Simulation summary

With HSE06, we obtain for AgAuCsRbSSe (space group P1) (remark: doubtful: the cells may differ in a second way, such as a distortion that only some of them made, so their differences needn't come from the stated change) a cell volume per atom of 39.2 Å^3/atom.

Calculations on Sc3PdSn2 (space group P4/mmm) with SevenNet-l3i5 (machine-learned potential) yield a cell volume per atom of 21.5 Å^3/atom.

Calculations on Ag4AuBi2Sn (space group P-4m2) with PET-MAD-S 1.6 (machine-learned potential) yield a cell volume per atom of 21.9 Å^3/atom.

Calculations on La3IrNi2Sn3 (space group P-62m) with r²SCAN yield a cell volume per atom of 22.6 Å^3/atom.

Experiment gives MgTe (P63mc) a volume of 32.42 Å³/atom (diffraction). Calculations on MgTe (space group P42/mnm) with PET-OMat-S+D3(BJ) (machine-learned potential) yield a cell volume per atom of 34.4 Å^3/atom.

In the lab, Cu2CdSiS4 (Pmn21) shows a volume of 19.24 Å³/atom (diffraction). With PBEsol, we obtain for Cu2CdSiS4 (space group Pmn21) a cell volume per atom of 18.7 Å^3/atom.

Calculations on Cd3HgSSe3 (space group Amm2) with r²SCAN yield a cell volume per atom of 28.2 Å^3/atom.

Experiment gives ZnAs2 (P21/c) a volume of 23.29 Å³/atom (diffraction). Calculations on ZnAs2 (space group P21/c) with PET-MAD-S 1.6+D3(BJ) (machine-learned potential) yield a cell volume per atom of 22.7 Å^3/atom.